DFT results

| compound | symmetry | case | theory | remark | result | lab value |
|---|---|---|---|---|---|---|
| Sb$_{2}$OS$_{2}$(110) | Cmc2$_{1}$ | t$_{film}$ = 14.8 Å | HSEsol | - | computed minimum direct band gap 2.239 eV | - |
| Ca$_{3}$Ag$_{2}$Zn$_{7}$ | C2/m | - | DFT-PBEsol | - | DOS within ~0.4 eV of E$_{F}$ 0.455 states/eV per atom | - |
| Nb$_{2}$CN | P3m1 | neutral V$_{C}$ center (site 2 of 2), pure-element reservoirs, 32-atom supercell | PET-OMat-S (machine-learned potential) | - | defect formation enthalpy ΔH$_{f}$ 0.8 eV | - |
| TiNbWAl$_{9}$ | Cm | Ta$_{Nb}$ center, 1 out of 5 | DFT-PBEsol | - | DOS within ~0.4 eV of E$_{F}$ 0.277 states/eV per atom | - |
| NaCl-type ScP | - | Se$_{P}$ center, 1 out of 27 | DFT (r2SCAN) | - | DOS within ~0.4 eV of E$_{F}$ 0.117 states/eV per atom | - |
| Ca$_{4}$H$_{3}$F$_{5}$ | P$\bar{4}$3m | - | PBEsol+D3 | doubtful | electron effective mass 1.52 m₀ | - |
| LaZr$_{2}$Ir$_{2}$ | I4/mmm | neutral V$_{Zr}$ center, pure-element reservoirs, 25-atom supercell | DFT-PBEsol | - | defect formation enthalpy ΔH$_{f}$ 3.5 eV | - |
| Co$_{2}$AgAl$_{4}$(11$\bar{2}$0) | R$\bar{3}$m | t$_{film}$ = 4.2 Å | PBEsol+DMFT | - | computed E$_{g}$ 0.0 eV | - |
| Hf$_{5}$In | P4/mmm | - | hybrid DFT (HSE06) | doubtful: it includes the strain energy of another functional's geometry | formation energy from the elements -0.1 eV atom⁻¹ | - |
| Au$_{5}$Zn$_{4}$Al(110) | P4/mmm | t$_{film}$ = 8.9 Å | DFT-PBEsol | - | DOS within ~0.2 eV of E$_{F}$ 0.279 states/eV per atom | - |
| Ru$_{4}$FeAl$_{5}$ | P4/mmm | - | DFT (r2SCAN) | - | magnetization M 0.2 μB per atom | - |
| Sr5Sn2 | C2/c | - | DFT (r2SCAN) | - | cell parameter a 18.17 angstrom; unit cell dimension b 7.713 angstrom; lattice parameter c 8.505 angstrom; crystal density 3.782 g/cm³; avg. NN distance r$_{NN}$ 3.365 angstrom; β angle of the conventional unit cell 95.47 degrees | - |
| Rh$_{2}$Co | P$\bar{3}$m1 | - | DFT (r2SCAN) | - | average volume per atom 13 Å³/atom | - |
| RuP$_{3}$ | P$\bar{1}$ | - | PET-MAD-S 1.6+D3(BJ) (machine-learned potential) | - | formation energy from the elements -0.6 eV atom⁻¹ | - |
| Rb2NiCl5 | I4mm | - | DFT (r2SCAN) | - | magnetization M 0.1 μB per atom | - |
| greenockite (CdS) | - | Ti$_{Cd}$ center, with 5.56% titanium | CAM-B3LYP | doubtful | computed widest band gap in the vicinity of the Fermi level 3.476 eV; computed energy separation between the highest filled and lowest empty states 3.476 eV; total magnetic moment per cell 2 Bohr magnetons | undoped CdS (P63mc): band gap 2.58 eV (at 1.3 K) |
| Mo$_{3}$S$_{3}$Se$_{2}$Te | P3m1 | neutral Te$_{i}$ center, pure-element reservoirs, 36-atom supercell | DFT (r2SCAN) | doubtful: it includes the strain energy of another functional's geometry | defect formation enthalpy ΔH$_{f}$ 3.3 eV | - |
| YPtGa$_{4}$(110) | Cmcm | t$_{film}$ = 8.1 Å | r²SCAN+SOC | - | DOS within ~0.2 eV of E$_{F}$ 0.448 states/eV per atom | - |
| MgPb$_{6}$S$_{7}$ | C2/m | - | MS0 | - | hole eff. mass (directional harmonic avg.) 0.275 m₀ | - |
| Fe$_{4}$Ru$_{8}$MgInGa$_{2}$ | I4/mmm | - | DFT (r2SCAN) | - | DOS within ~0.4 eV of E$_{F}$ 0.782 states/eV per atom; spin polarization around the Fermi energy 50.98 %; maximum spin magnetic moment on a single atom 3.080 Bohr magnetons | - |
| Cu | - | - | optPBE-vdW | - | DOS within ~0.4 eV of E$_{F}$ 0.304 states/eV per atom | - |
| CaPt7Bi2P2 | I4/mmm | - | hybrid DFT (HSE06) | - | DOS within ~0.4 eV of E$_{F}$ 0.288 states/eV per atom | - |
| Tl5Br4I | I4/mmm | (110) surface, 13.3 Å film | DFT (r2SCAN) | - | computed E$_{g}$ 2.7 eV | - |
| NaLiBa$_{2}$H$_{6}$ | P4/mmm | Ca$_{Na}$ center, 1 out of 4 | DD-RSH-CAM | doubtful | total magnetic moment per cell 0.000 Bohr magnetons; maximum spin magnetic moment on a single atom 0.000 Bohr magnetons | - |
| GaAl$_{3}$Sb$_{4}$ | Cc | Cd$_{Al}$ center (site 1 of 3), 1 out of 12 | r²SCAN+SOC | doubtful: it includes the strain energy of another functional's geometry | energy of substitution 0.8 eV | - |
| NbW4CN4 | P3m1 | - | DFT-PBEsol | - | formation energy from the elements -0.4 eV atom⁻¹ | - |
| TiPd$_{2}$ | C2/m | - | PBEsol+DMFT | - | highest long-lived on-site d-electron moment in the paramagnetic (PM) phase 0.124 Bohr magnetons; maximum short-time (τ = 0) d-shell moment 1.591 Bohr magnetons; m*/m$_{band}$ 1.149 | - |
| Nb$_{2}$TiVO$_{8}$ | Cmmm | - | r²SCAN+D3(BJ)-ATM | doubtful: it includes the strain energy of another functional's geometry | formation energy from the elements -2.9 eV atom⁻¹ | - |
| LaCuIn3 | I4mm | (100) surface, 4.5 Å film | DFT (r2SCAN) | doubtful | DOS within ~0.2 eV of E$_{F}$ 0.585 states/eV per atom | - |
| Ga$_{2}$SSe$_{2}$ | Cm | - | DFT-PBEsol | - | hole eff. mass (directional harmonic avg.) 0.756 m₀; VRH shear modulus G 21.00 GPa; Hill Young's modulus E$_{H}$ 52.11 GPa; VRH Poisson's ratio 0.241; polycrystalline longitudinal sound velocity 3.633 km/s | - |
| MgO | - | Pb$_{Mg}$ center, 1 out of 27 | DFT-PBEsol | - | computed widest band gap in the vicinity of the Fermi level 2.642 eV; computed energy separation between the highest filled and lowest empty states 2.642 eV | undoped MgO (rock salt, Fm-3m): band gap 7.83 eV |
| CsCl-type LiTl(110) | - | t$_{film}$ = 21.7 Å | r²SCAN+SOC | doubtful | surface formation energy 0.4 J/m² | - |